crystal & space group & case & theory & volume [Å³ per atom] & expt. \\
\hline
AlNi & C2/m, No. 12 & -1.5% (001) biaxial strain & MACE-MPA-0 (machine-learned potential) & 12.8 & unstrained AlNi (Pm-3m): volume = 11.96 Å³/atom (diffraction) \\
Zr$_{4}$GeCdC$_{2}$ & P-6m2, No. 187 & - & MS-B86bl & 17.5 & - \\
C20H10N4O2 & P-1 & at 4 GPa & PET-OMat-S+D3(BJ) (machine-learned potential) & 8.5 & C20H10N4O2 (P-1) at ambient pressure: volume = 10.30 Å³/atom (296 K, diffraction) \\
chalcopyrite silver indium telluride & - & at 1 GPa & r²SCAN & 33.3 & AgInTe2 (I-42d) at ambient pressure: volume = 33.02 Å³/atom (diffraction) \\
Ta$_{2}$NbN$_{3}$ & P-6, No. 174 & +0.75% (0001) biaxial strain & PET-OMat-S (machine-learned potential) & 11.8 & - \\
rubidium cobalt fluoride & P4/mmm, No. 123 & - & r²SCAN & 13.7 & - \\
Au6NiBi & P4/mmm & - & HSE & 18.2 & - \\
Sr$_{2}$PdCoSi$_{2}$ & P-4m2, No. 115 & - & GGA-PBEsol & 22.9 & - \\